Sc₂Co₃Si₅ in C2/c | PBE | formation energy from the elements: -0.7 eV per atom
PHF₂ in P2₁2₁2₁, -2% biaxial strain in the (001) plane | PBE0@PBE | computed VBM–CBM gap: 4.7 eV
SiSn in P3m1 | HSE06@PBE | computed direct gap E_g,dir: 0.712 eV
CaCd₂ZnO₄ in Pm | SevenNet-0 (machine-learned potential) | formation energy from the elements: -1.6 eV per atom
GaP in R-3m | PET-MAD-S 1.6 (machine-learned potential) | cell volume per atom: 20 Å³/atom; vs experiment: GaP (F-43m): volume 20.24 Å³/atom (diffraction)
Ta₅W₂C₇ in R-3m | r²SCAN+D3(BJ)-ATM | cell volume per atom: 11 Å³/atom
rock-salt InN | PBEsol | DOS near E_F (about ±0.2 eV): 0.021 states/eV per atom | Hill-averaged shear modulus G_H: 104.9 GPa | VRH-averaged elastic modulus E: 263.2 GPa | stiffness matrix element C11: 287.8 GPa | stiffness matrix element C12: 124.8 GPa | stiffness matrix element C44: 124.1 GPa
HfNbO₄ in P-4m2, -4.5% uniaxial strain along [100], other dimensions held | WC | DOS near E_F (about ±0.2 eV): 0.685 states/eV per atom
cubic SrTiO3 in Pm-3m, +2% biaxial strain in the (110) plane, other dimensions held | PBE | mean distance to the closest neighbouring atom: 2.154 Å | shortest bond length from Sr to its first coordination sphere: 2.787 Å | largest Sr–ligand distance in the first coordination shell: 2.843 Å
Hf₃Ge₃N₈ in Imm2 | MACE-MPA-0+D3(BJ) (machine-learned potential) (remark: without LO-TO splitting) | maximum zone-center phonon frequency (no LO-TO splitting): 777 1/cm
MgCdCu₂O₄ in Pm | PBEsol | length of lattice vector a: 5.286 Å | unit cell dimension b: 3.326 Å | lattice constant c: 5.627 Å | crystallographic density D_x: 5.536 g/cm³ | conventional unit-cell parameter β: 96.25 °
GaSb3As4 in R3m | PBE | computed direct gap E_g,dir: 0.392 eV
Ni₂CuAl₅ in Pm | PBEsol | formation energy from the elements: -0.3 eV per atom
AlGaHfMoO₈ in Cm, -2.4% biaxial strain in the (010) plane | PBEsol (remark: doubtful) | conduction-band effective mass: 1.48 m0
In₃GaSe₃S, 2D slab, -1.5% biaxial strain in its plane | PBEsol (remark: doubtful) | ionization potential (IP): 5.9 eV
Mg7ZnSe6Te2 in Amm2 | PBEsol | cell volume per atom: 27 Å³/atom